Simulation summary

[PBE] cinnabar-type CdTe (space group P3121), -0.75% biaxial strain in the (0001) plane: strain perpendicular to the (0001) plane = 0.732 %
[PET-MAD-S 1.6 (machine-learned potential)] GaSbSe2Te, freestanding sheet, +3% biaxial strain in its plane (remark: without LO-TO splitting): highest phonon wavenumber at q = 0 (without LO–TO splitting) = 203 cm-1
[Stillinger-Weber (force field)] trigonal CdHgSTe (space group P3m1, trigonal) (remark: without LO-TO splitting): highest phonon wavenumber at q = 0 (without LO–TO splitting) = 328 cm-1
[PBEsol] orthorhombic K4ZnP2 (space group C2221, orthorhombic), +4.5% biaxial strain in the (001) plane, other dimensions held: me* = 0.24 m_0
[SevenNet-l3i5 (machine-learned potential)] CsCl-type LiPd: V/N = 13.5 A^3/atom [measured: volume = 13.31 Å³/atom (diffraction)]
[PBE+D3(BJ)] trigonal SnPtSe4 (space group P-3m1, trigonal), +0.5% uniaxial strain along [11-20]: N(E) within ~0.2 eV of EF = 0.171 states/eV per atom, energy relative to the unstrained structure = 0.179 meV atom⁻¹, uniaxial stress σ (positive in tension) = 0.464 GPa
[PET-OMAD-S (machine-learned potential)] hexagonal LuRuB (space group P-62m, hexagonal), -1% biaxial strain in the (0001) plane: V/N = 13.5 A^3/atom
[PET-OMat-S (machine-learned potential)] orthorhombic MnFe2CoNi8 (space group Pmm2, orthorhombic), -2.4% uniaxial strain along [010]: V/N = 11.0 A^3/atom
[PBE] t-Se: density = 4.429 g/cm3, average distance from each atom to its closest neighbor = 2.404 angstrom, lattice constant c = 5.049 angstrom, Se-site bond length averaged over the 2 nearest neighbours = 2.404 angstrom [measured: density = 4.8 g/cm³ (grey, 298 K), a = 4.36, c = 4.96 Å (γ)]
[PBE] rock-salt RbCl (space group Fm-3m), -3% biaxial strain in the (001) plane: energy relative to the unstrained structure = 8.612 meV atom⁻¹, mean in-plane stress (negative in compression) = -1.341 GPa
[PET-MAD-S 1.6+D3(BJ) (machine-learned potential)] tetragonal ordered Cd0.5Hg0.5Br2 (space group P-4m2, tetragonal) (remark: without LO-TO splitting): highest phonon wavenumber at q = 0 (without LO–TO splitting) = 191 cm-1
[Stillinger-Weber (force field)] trigonal ordered CdS0.5Se0.5 (space group P3m1, trigonal), +1% uniaxial strain along [0001]: energy relative to the unstrained structure = 0.799 meV atom⁻¹, uniaxial stress σ (positive in tension) = 0.979 GPa